Co₂Cu₂Ni [#160] (-0.5% biaxial strain in the (0001) plane) was studied in EAM (force field), where its mean atomic volume equals 11.3 Å³/atom.

Al₂CaHfO₆ [#44] was studied in LDA, where its mean atomic volume equals 9.6 Å³/atom.

3R-MoS2 [R3m] (+0.75% biaxial strain in the (0001) plane) was studied in rev-vdW-DF2, where its mean atomic volume equals 18.0 Å³/atom. In the lab, unstrained MoS2 (R3m) shows a volume of 17.73 Å³/atom (diffraction).

InKPd [#216] (at 3 GPa) was studied in GGA-PBE, where its mean atomic volume equals 26.6 Å³/atom.

Within PET-OMAD-S (machine-learned potential), Mo₅N₆W [#12] is found to have a mean atomic volume of 9.8 Å³/atom.

Sb₂Se₂Te [#166] (+3% biaxial strain in the (0001) plane) was studied in PBE+D3, where its mean atomic volume equals 30.2 Å³/atom. As measured, unstrained Sb2Se2Te (R3m) has a volume of 28.79 Å³/atom (diffraction).

Within GGA-PBEsol, γ-CMo is found to have a mean atomic volume of 10.2 Å³/atom.

Al₄AuLi [#66] was studied in GGA-PBEsol, where its mean atomic volume equals 16.1 Å³/atom.

AlN₂Nb [#164] (-2.4% biaxial strain in the (0001) plane) was studied in r²SCAN, where its mean atomic volume equals 9.3 Å³/atom.

GeO₈PbSi₂ [#156] was studied in PET-OMAD-S (machine-learned potential), where its mean atomic volume equals 20.9 Å³/atom.

Within r²SCAN, AlN [#225] is found to have a mean atomic volume of 8.2 Å³/atom. Experimentally, AlN (P63mc) has a volume of 10.43 Å³/atom (diffraction).

ordered Ge₂.₅Si₀.₅N₄ [#6] (-2% biaxial strain in the (100) plane) was studied in PET-OMAD-S (machine-learned potential), where its mean atomic volume equals 11.8 Å³/atom.